{"compound": "ZnKP", "space_group": "P63/mmc", "method": "r2SCAN+rVV10", "calculated electronic band gap [eV]": 1.35}
{"compound": "HgKC4", "space_group": "P6/mmm", "method": "r²SCAN", "incompressibility [GPa]": 63}
{"compound": "Zn4As8O7", "space_group": "P3", "method": "r2SCAN+rVV10", "E_f [eV atom⁻¹]": -0.95}
{"compound": "BiGa2NaKSb7", "space_group": "Pmn21", "method": "r²SCAN", "calculated smallest direct gap [eV]": 0.53}
{"compound": "InTe", "space_group": "P63/mmc", "method": "HSE06+D3", "calculated electronic band gap [eV]": 0.81, "experiment": "InTe (P63/mmc): band gap 1.8 eV (film, 2 layers, scanning tunnelling spectroscopy)"}
{"compound": "Au2Cs", "space_group": "Pmma", "method": "r2SCAN+rVV10", "volume per atom [A^3/atom]": 33.7}
{"compound": "LiLaMg2", "space_group": "P42/mmc", "system": "(113) surface", "method": "r²SCAN", "remark": "perhaps lowered by a distortion", "E_surf [J/m²]": 0.86}
{"compound": "Li10Au3Zn4GaAl2As10", "space_group": "C222", "method": "HSE", "net magnetic moment μ [μB per atom]": 0.00}
{"compound": "ScCuTe2", "space_group": "P3m1", "system": "temperature: 900, bands: hse06, carriers: electrons, doping: 19", "method": "AMSET without the carriers' screening of phonons (r2SCAN's bands fitted to HSE06's, with spin-orbit coupling)", "AMSET-calculated electron mobility μe at 900 K [cm2/V·s]": 12, "second-best-axis μn at 900 K computed with AMSET [cm2/V·s]": 16, "Fröhlich scattering fraction for electrons in the impurity-free crystal at 900 K [%]": 91, "electron POP scattering rate at 900 K (undoped crystal) [per ps]": 171.5, "electron mobility at n = 10¹⁹ cm⁻³ and 900 K (AMSET) [cm2/V·s]": 11, "σ (AMSET, ne = 10¹⁹ cm⁻³, T = 900 K) [S/cm]": 22}
{"compound": "Pb2ZrTiO6", "space_group": "R3m", "method": "HSE", "remark": "without LO-TO splitting", "highest optical phonon frequency at Γ [cm^-1]": 815}
{"compound": "Tm2Ho3S6", "space_group": "C2/m", "method": "r²SCAN", "volume per atom [A^3/atom]": 21.9}
{"compound": "Ca2Pd2Ge", "space_group": "P4/mbm", "method": "r²SCAN", "volume per atom [A^3/atom]": 21.0}